MnFeIr4 in P4/mmm by r²SCAN, from the Fermi surface -> mean plasma frequency 4.67 eV
LiSi7S in P-3m1, carriers: electrons by derived from a calculation of masses (PBEsol's bands fitted to HSE06's, without spin-orbit coupling) -> limited electron m*_DOS (HSE06) 1.08 m₀
NaTbW2O8 in P2 by r²SCAN (remark: 4f moments left out) -> magnetic moment 0.00 μ_B/atom
antifluorite K2O by the Bethe-Salpeter equation (on r²SCAN's bands) -> lowest singlet exciton binding energy from the Bethe–Salpeter equation 0.764 eV, energy offset ΔE of the lowest optically bright exciton from the lowest singlet state 0.000 meV, total oscillator strength of the lowest bright exciton 3.01 per nm³, f_osc (first bright exciton, optimal polarization) 3.0 per nm³
Li2SiO3 in Cmc21 by r²SCAN -> static dielectric constant 6.0 [lab value: static permittivity = 6.7 (1 kHz to 10 MHz)]
Sr6In4Pb in P4/mmm by r²SCAN -> crystal density 4.96 g/cc, cohesion energy 2.66 eV/atom, DOS at EF 0.524 per eV per atom
Zr7Zn in P-6m2 by GGA-PBEsol -> intrinsic resistivity at 300 K 132.6 μΩ-cm
Pa2NiSi3 in P-6m2 by r²SCAN -> magnetic moment 0.00 μ_B/atom
Hf2Re in I4/mmm, wavelength: 800, thickness: 10 by GGA-PBEsol -> C*ab 2, integrated solar absorptance A_sol of an optically flat surface 45 %, VLT of a 10 nm film 20 %, width of the photon-energy range with indefinite permittivity 0.00 eV
Na10SrP4O16 in P-421c by PET-MAD, harmonic, on a structure that the potential relaxed and DFT didn't -> wavenumber of the lowest-lying q = 0 optical phonon computed with an ML potential (negative for an unstable mode) -40 1/cm, ML-potential frequency of the top Gamma-point phonon excluding the LO shift 1082 1/cm, phonon ω_min over cell-doubling q (ML potential, < 0 if imaginary) -39 1/cm, wavenumber of the largest imaginary mode from a machine-learned force field (written as negative, 0 if absent) -40 1/cm, highest phonon wavenumber calculated with a machine-learning force field 1103 1/cm
CaLa2GeCl4 in R-3m by r²SCAN+rVV10 with independent particles and G0W0's gap -> IPA optical dielectric constant 8.42
Sc2BeGe2 in Immm by GGA-PBE -> V/N 17.2 Å3/atom
SbAs in P63mc by HSE06+D3 -> V/N 32.8 Å3/atom [lab value: SbAs (R-3m): volume = 25.35 Å³/atom (diffraction)]
AcSbTe in Cmce by r²SCAN -> width of the photon-energy range with indefinite permittivity 1.18 eV, C*ab 15, lightness L* 61, CIELAB red–green component 14, CIELAB yellow-blue coordinate b* 4, integrated solar absorptance A_sol of an optically flat surface 55 %
CaPb3 in Pm-3m by r²SCAN -> V/N 29.7 Å3/atom [lab value: volume = 29.25 Å³/atom (diffraction)]
ordered Na0.5Li2.5Sn in R3m, wavelength: 633, thickness: 10 by PBEsol, for the best-conducting or the mean polarisation -> lowest plasmon excitation energy (polarization-averaged or polarized along the best-conducting direction) 1.84 eV
ordered Sr0.5Ca0.5Pd2 in F-43m by r²SCAN -> ρ(300 K) for 8 nm × 8 nm wire from r2SCAN 51.6 μΩ-cm
B2 ZrCo in Pm-3m by r²SCAN, for the best-conducting or the mean polarisation -> lowest plasmon excitation energy (polarization-averaged or polarized along the best-conducting direction) 14.15 eV
NaLi2InP2 in I-42d by DD-r²SCANH with spin-orbit coupling -> offset of the lowest direct gap above the band gap computed with DD-r²SCANH 0.00 eV
TiTeS in P3m1 by r²SCAN+D4 -> width of the photon-energy range with indefinite permittivity 0.00 eV, C*ab 9, lightness L* 69, CIELAB red–green component -8, CIELAB yellow-blue coordinate b* 4, lowest of the three principal plasma energies 0.50 eV
BaPb2O3 in R-3m by r²SCAN -> V/N 23.9 Å3/atom
tetragonal Fe2B in I4/mcm by r²SCAN -> heat of formation -0.24 eV/atom [lab value: formation enthalpy = -71.2 kJ/mol, or -0.246 eV/atom (tetragonal)]
NiPdInSb in P3m1 by r²SCAN -> magnetic moment 0.00 μ_B/atom
WRe2B in Cmcm by r²SCAN -> magnetic moment 0.00 μ_B/atom